DFT results

bismuth triiodide, ultrathin sheet / LAK / calculated smallest direct gap: 3.147 eV
Cd8S7Se (P3m1) / HSE06@PBE / calculated smallest direct gap: 1.630 eV
cubic perovskite cesium calcium fluoride, +1% biaxial strain in the (001) plane / PBE0@PBE / calculated smallest direct gap: 10.11 eV
calcium stannate (R3m) / DFT-LDA / calculated smallest direct gap: 2.740 eV
LiAgCl₂ (Pmn2₁) / PBE0@PBE / calculated smallest direct gap: 4.680 eV
ordered Ge₀.₇₅Si₀.₂₅O₂ (C2/m), +2.25% shear strain between [100] and [010] / PW91 / calculated smallest direct gap: 2.342 eV
ordered Hf₀.₅Zr₀.₅O₂ (Pmmn) / DFT (PBE) / calculated smallest direct gap: 4.207 eV
ordered Sn₀.₅Si₀.₅O₂ (Cmmm), on the lattice of TiSiO4 / GW (G₀W₀@PBE) / calculated smallest direct gap: 5.458 eV
cubic perovskite RbZnF3 (Pm-3m) / WC+SOC / calculated smallest direct gap: 4.659 eV
Sc₃GaAl₂N₆ (P3m1) / DFT (PBEsol) / calculated smallest direct gap: 2.588 eV
InAlO₃ (R3̄c) / vdW-DF / calculated smallest direct gap: 2.150 eV
1T-platinum disulfide (P3̄m1) / LDA+SOC / calculated smallest direct gap: 0.785 eV
t-hafnium oxide / GW (G₀W₀@PBE) / calculated smallest direct gap: 6.416 eV; vs lab value: HfO2 (monoclinic, P21/c): smallest direct gap = 5.61 eV (powder, 300 K, diffuse reflectance)
ordered Ge₀.₂₅Si₀.₇₅O₂ (P321), +2% biaxial strain in the (0001) plane, other dimensions held / HSE06@PBE / calculated smallest direct gap: 6.415 eV
orthorhombic barium metaplumbate, started as C2/m / DFT (PBEsol) / calculated smallest direct gap: 0.270 eV
In₂Ga₆Se₅S₃ (P3m1), +1.6% uniaxial strain along [11-20] / HSE06@PBE / calculated smallest direct gap: 1.334 eV